First-principles data

monoclinic GeSi2 [C2/m] (uniaxially strained by +3% along [100], zero transverse strain) was studied in r²SCAN, where its hole mass (harmonic mean over directions) equals 0.183 m_e.
tetragonal Pb2TiTaO6 [P4/mmm] (+1% [100] uniaxial strain) was studied in LDA (remark: doubtful), where its largest spin moment on one atom equals 0.001 μB.
rhombohedral Pb5Sb [R32] was studied in SevenNet-l3i5 (machine-learned potential), where its volume equals 31 Å³/atom.
Within optB86b-vdW, a two-dimensional (2D) nanosheet of Sn2PtS2Se4 (biaxially strained in plane by +3.2%) is found to have a computed smallest direct gap of 1.343 eV.
InGaN2 [P-4m2] was studied in GGA-PBEsol, where its volume equals 13 Å³/atom.
hexagonal CsVI3 [P63/mmc] (spin-polarized, FM) was studied in GGA-PBEsol, where its net moment equals 0.6 μB/atom.
orthorhombic Hf2NbCN2 [Imm2] was studied in GGA-PBEsol, where its volume equals 11 Å³/atom.
Within r²SCAN, orthorhombic GaAlNAs [Pmm2] is found to have an energy of formation of -0.5 eV/atom.
Within SevenNet-l3i5 (machine-learned potential), rhombohedral Lu2ScAlO6 [R-3] is found to have a volume of 12 Å³/atom.
SnGe2O6 [C222] was studied in rigid-ion Morse (force field) (remark: without LO-TO splitting), where its top optical phonon equals 1037 cm-1.
monoclinic Pt2NiCd [C2/m] (biaxially strained by -0.5% in the (010) plane) was studied in LDA, where its density of states within about 0.2 eV of the Fermi level equals 0.961 states/eV per atom, its mean Fermi velocity equals 3.360 10⁵ m/s, its energy relative to the unstrained cell equals 0.766 meV/atom and its mean in-plane stress, positive in tension equals -1.606 GPa.
Within r²SCAN, rocksalt BaTe [Fm-3m] is found to have a volume of 44 Å³/atom. Measurements on BaTe (Fm-3m) find a volume of 42.62 Å³/atom (diffraction).
trigonal Mn6O [P-31m] was studied in CHGNet 0.3.0 (machine-learned potential) (remark: doubtful: it relaxed to a cell whose proportions differ from the given one's by over 8%; without LO-TO splitting), where its top optical phonon equals 462 cm-1.
Within GGA-PBEsol, cubic RbPbI3 [Pm-3m] is found to have a computed band gap of 1.3 eV.
monoclinic W2PtNi [C2/m] was studied in GGA-PBE, where its volume equals 15 Å³/atom.
NaAg2SbTe4 [I-42m] was studied in PET-OMAD-S (machine-learned potential), where its energy of formation equals -0.1 eV/atom.
trigonal TlGaPAs [P3m1] (-1% [0001] uniaxial strain) was studied in GGA-PBE (remark: doubtful), where its density of states within about 0.2 eV of the Fermi level equals 0.040 states/eV per atom.
AlB3N3P [P3m1] (at 1.5 GPa) was studied in PBE+D3(BJ), where its change in volume equals -0.891 %.
Within HSEsol, trigonal YBiIn2O6 [P-3m1] is found to have a computed smallest direct gap of 3.445 eV.
Within GGA-PBEsol, β1-NiZn [P4/mmm] is found to have a lattice constant a of 2.669 Å, a lattice constant c of 3.228 Å, a density of 8.960 g/cm³, a mean distance to the nearest neighbour of 2.483 Å and a shortest distance from Ni to another atom of 2.483 Å. Experimentally, it has a = 2.76, c = 3.22 Å (β1, tetragonal AuCu type).
Within HSE06@PBE, monoclinic Mg6O5S [P2/m] (-1.5% [010] uniaxial strain) is found to have a computed smallest direct gap of 3.051 eV.
Within AM05, RuCoPdSi6 [I4mm] is found to have a computed band gap of 0.0 eV.
Within r²SCAN, SnSi5 [P3m1] is found to have an elastic Debye temperature of 492.7 K.
Within GGA-PBEsol, Be3MnAu3Hg [R3] is found to have a volume of 14 Å³/atom.
Within LDA, trigonal Te (remark: doubtful: it includes the strain energy of another functional's geometry) is found to have an energy relative to the Pm-3m structure of -16.93 meV/atom.
Within LDA, tetragonal WNi [P4/mmm] is found to have a density of states within about 0.2 eV of the Fermi level of 0.877 states/eV per atom and a mean Fermi velocity of 4.393 10⁵ m/s.
Within revPBE+D3(BJ), chalcopyrite CuGaS2 (I-42d before relaxation) is found to have an energy of formation of -0.7 eV/atom.
monoclinic Se [C2/m] was studied in LDA, where its volume equals 22 Å³/atom. Experiment gives Se (P21/c) a volume of 28.47 Å³/atom (173 K, diffraction).
TaNbO5 [Pmc21] (+3% biaxial strain in the (010) plane) was studied in RPBE (remark: doubtful), where its hole mass (harmonic mean over directions) equals 4.707 m_e.
Within PBE+D3, rhombohedral Cs2O [R-3m] ([0001]–[1-100] shear strain: +3%) (remark: doubtful: it relaxed to a cell whose proportions differ from the given one's by over 8%) is found to have a mean electron mass of 0.34 m_e.
Within GGA-PBEsol, GaRu2Al [Fm-3m] (on the lattice of GaNi2Al) (remark: without LO-TO splitting) is found to have a top optical phonon of 397 cm-1.
Within GGA-PBE, SrCaCu2O4 [I4/mmm] (+1% biaxial strain in the (001) plane, other dimensions held) is found to have a mean distance to the nearest neighbour of 2.131 Å, a shortest distance from O to its first shell of neighbours of 1.978 Å and a longest distance from O to its first shell of neighbours of 1.978 Å.